## GaNbF6 in R-3, (01-12) surface
r2SCAN meta-GGA results
VBM depth below vacuum: 7.48 eV

## Ta$_{3}$N$_{5}$(001) (Cmcm) with a Si$_{2}$N$_{2}$O(110) (Cmc2$_{1}$) overlayer
r2SCAN+rVV10 results
work of separation per unit area: 2.43 J/m²
shortest nearest-neighbour distance across the interface: 1.73 angstrom
interface dipole (ID): 1.65 eV

## P63/mmc Mg(10-10) on I222 Ag2BaSnSe4(001), fit 4
r2SCAN+rVV10 results
remark: this method failed a lab check: work of separation
work of separation per unit area: 1.24 J/m²

## C2/m BaBiO3(111) on F-43m GaN(110)
r2SCAN+rVV10 results
work of separation per unit area: 1.41 J/m²
shortest nearest-neighbour distance across the interface: 1.90 angstrom
interface dipole (ID): -1.26 eV

## AlCuNi in Cmcm, No. 63
r2SCAN meta-GGA results
r2SCAN work of adhesion to Zn(0001): 2.00 J/m²
r2SCAN wetting ratio with Zn(0001): 2.572

## Pd(100) (Fm$\bar{3}$m) deposited on HfSiO$_{4}$(110) (I4$_{1}$/amd)
r2SCAN+rVV10 with HSE06 band edges results
remark: this method failed a lab check: a barrier's change between two metals on one substrate
Schottky barrier to the conduction band: 3.01 eV
Schottky barrier to the valence band: 4.28 eV

## MgBr2 on PdSe2
r2SCAN+rVV10 results
binding energy between the layers: 10.4 meV Å⁻²
interfacial distance: 3.42 angstrom
interfacial dipole shift: -0.111 eV

## Hf$_{2}$InTc in Fm$\bar{3}$m, No. 225
r2SCAN meta-GGA results
weight gain in the first step of magnesium uptake: 21.3 %

## Cu$_{2}$SiSe$_{3}$(010) (Cc) on an InAs(110) (F$\bar{4}$3m) substrate
r2SCAN+rVV10 with HSE06 band edges results
valence band offset (Cu$_{2}$SiSe$_{3}$ relative to InAs): -0.0891 eV
conduction band offset (Cu$_{2}$SiSe$_{3}$ relative to InAs): 1.03 eV

## Ru$_{2}$Si(010) (Pnma) with a TiW(110) (Fd$\bar{3}$m) [bcc (110)] overlayer
r2SCAN+rVV10 results
work of separation per unit area: 5.70 J/m²
shortest nearest-neighbour distance across the interface: 2.46 angstrom
work function difference (TiW minus Ru$_{2}$Si): -0.108 eV

## Ag$_{2}$Cr$_{2}$O$_{7}$ in P$\bar{1}$, No. 2
r2SCAN+rVV10 results
E$_{f}$: -1.40 eV atom⁻¹
lab value: formation enthalpy = -1218 kJ/mol, or -1.148 eV/atom (298 K)

## Ni(110) (Fm$\bar{3}$m) with a Ni$_{3}$Se$_{2}$(01$\bar{1}$2) (R32) overlayer
r2SCAN+rVV10 results
work of separation per unit area: 3.01 J/m²
shortest nearest-neighbour distance across the interface: 2.36 angstrom
work function difference (Ni$_{3}$Se$_{2}$ minus Ni): 0.582 eV

## MoO$_{2}$(100) (P4$_{2}$/mnm) with a SrSn$_{2}$As$_{2}$(0001) (R$\bar{3}$m) overlayer, lattice match 2
r2SCAN+rVV10 results
work of separation per unit area: 0.391 J/m²
shortest nearest-neighbour distance across the interface: 2.72 angstrom
work function difference (SrSn$_{2}$As$_{2}$ minus MoO$_{2}$): -2.40 eV

## stannite-type CdCu$_{2}$GeTe$_{4}$, (1 1 0) surface
r2SCAN+rVV10 results
remark: may be polar
γ$_{surf}$: 0.53 J/m²

## La$_{2}$O$_{3}$(01$\bar{1}$1) (P$\bar{3}$m1) on a LaN(100) (Fm$\bar{3}$m) substrate
r2SCAN+rVV10 with HSE06 band edges results
valence band offset (La$_{2}$O$_{3}$ relative to LaN): -2.65 eV
conduction band offset (La$_{2}$O$_{3}$ relative to LaN): 1.98 eV

## Zn0.4375Cd0.5625Se/Cd0.375Mg0.625S0.125Se0.6875Te0.1875 on InP(001)
HSE06 + SOC results
conduction band offset (Cd$_{0.375}$Mg$_{0.625}$S$_{0.125}$Se$_{0.6875}$Te$_{0.1875}$ relative to Zn$_{0.4375}$Cd$_{0.5625}$Se): 0.473 eV
valence band offset (Zn$_{0.4375}$Cd$_{0.5625}$Se relative to Cd$_{0.375}$Mg$_{0.625}$S$_{0.125}$Se$_{0.6875}$Te$_{0.1875}$): 0.0334 eV
calculated band gap E$_{g}$ of Zn$_{0.4375}$Cd$_{0.5625}$Se: 1.68 eV
calculated band gap E$_{g}$ of Cd$_{0.375}$Mg$_{0.625}$S$_{0.125}$Se$_{0.6875}$Te$_{0.1875}$: 2.19 eV

## Im-3m Na(110) on Cmc21 Si2N2O(010), fit 3
r2SCAN+rVV10 with HSE06 band edges results
remark: this method failed a lab check: a barrier's change between two metals on one substrate
Schottky barrier to the conduction band: 2.95 eV
Schottky barrier to the valence band: 3.70 eV

## Si/Si0.6875Ge0.3125 on Si(001)
HSE06 + SOC results
conduction band offset (Si$_{0.6875}$Ge$_{0.3125}$ relative to Si): 0.0992 eV
valence band offset (Si relative to Si$_{0.6875}$Ge$_{0.3125}$): -0.326 eV
calculated band gap E$_{g}$ of Si: 1.12 eV
calculated band gap E$_{g}$ of Si$_{0.6875}$Ge$_{0.3125}$: 0.896 eV

## Pm-3m HfRu(111) on Fm-3m Cu(111), fit 2
r2SCAN+rVV10 results
work of separation per unit area: 3.79 J/m²
shortest nearest-neighbour distance across the interface: 2.52 angstrom
work function difference (HfRu minus Cu): -0.806 eV

## Li$_{2}$O(111) (Fm$\bar{3}$m) with a ZrO$_{2}$(111) (Fm$\bar{3}$m) overlayer
r2SCAN+rVV10 results
work of separation per unit area: 0.665 J/m²
shortest nearest-neighbour distance across the interface: 1.94 angstrom
interface dipole (ID): 2.68 eV

## SrHCl(001) (P4/nmm) with a Zr(0001) (P6$_{3}$/mmc) overlayer
r2SCAN+rVV10 results
shortest nearest-neighbour distance across the interface: 2.64 angstrom
interface dipole (ID): 1.19 eV

## CaNb$_{2}$O$_{6}$(010) (Pbcn) with a Nb$_{2}$AlC(0001) (P6$_{3}$/mmc) overlayer
r2SCAN+rVV10 results
remark: this method failed a lab check: work of separation
work of separation per unit area: 2.61 J/m²

## CdTe(111)B (F$\bar{4}$3m) with a SrMg$_{2}$Sb$_{2}$(0001) (P$\bar{3}$m1) overlayer
r2SCAN+rVV10 results
work of separation per unit area: 0.961 J/m²
shortest nearest-neighbour distance across the interface: 2.77 angstrom
interface dipole (ID): -0.685 eV

## AlBe gate on amorphous Al$_{2}$O$_{3}$
r2SCAN meta-GGA results
remark: a learned potential made the glass; this method failed a lab check: effective work function on HfO₂
effective work function: 3.60 eV

## Pd$_{3}$Pt gate on amorphous ZrO$_{2}$
r2SCAN meta-GGA results
remark: a learned potential made the glass; this method failed a lab check: effective work function on HfO₂
effective work function: 4.96 eV

## BaMoO$_{4}$(001) (I4$_{1}$/a) with a SrPd$_{5}$(10$\bar{1}$0) (P6/mmm) overlayer
r2SCAN+rVV10 results
remark: this method failed a lab check: work of separation
work of separation per unit area: 0.822 J/m²

## InP/InAs heterostructure on a (110) InAs substrate
HSE06 + SOC results
conduction band offset (InAs relative to InP): -0.267 eV
valence band offset (InP relative to InAs): -0.277 eV
calculated band gap E$_{g}$ of InP: 0.844 eV
calculated band gap E$_{g}$ of InAs: 0.300 eV
lab value: the interface of InP with InAs: conduction band offset = 0.5 eV (InP's edge is the higher)

## Sr$_{3}$Sn$_{2}$O$_{7}$(100) (Cmcm) on a ZnGa$_{2}$O$_{4}$(100) (Fd$\bar{3}$m) substrate
r2SCAN+rVV10 with HSE06 band edges results
valence band offset (Sr$_{3}$Sn$_{2}$O$_{7}$ relative to ZnGa$_{2}$O$_{4}$): 2.31 eV
conduction band offset (Sr$_{3}$Sn$_{2}$O$_{7}$ relative to ZnGa$_{2}$O$_{4}$): 2.03 eV

## Cu$_{2}$S$_{3}$Si in Cmc2$_{1}$, No. 36
HSE06 hybrid DFT results
calculated minimum direct band gap: 2.63 eV
lab value: Cu2S3Si (Cc): band gap = 2.56 eV (powder)

## KMgF$_{3}$(100) (Pm$\bar{3}$m) with a BaO(100) (Fm$\bar{3}$m) overlayer
r2SCAN+rVV10 results
work of separation per unit area: 1.95 J/m²
shortest nearest-neighbour distance across the interface: 2.04 angstrom
interface dipole (ID): -1.22 eV

## BaZnOS(010) (Cmcm) with a Nb(110) (Im$\bar{3}$m) overlayer
r2SCAN+rVV10 results
shortest nearest-neighbour distance across the interface: 2.42 angstrom
interface dipole (ID): 1.35 eV

## TiAl(101) on Mg-terminated KMgF$_{3}$(001) (cubic perovskite structure)
r2SCAN+rVV10 results
remark: this method failed a lab check: a work of adhesion's change between two substrates
interface separation energy: 0.600 J/m²
adhesion energy W$_{ad}$ (capped at twice the metal's surface energy): 0.603 J/m²
contact angle: 135 degrees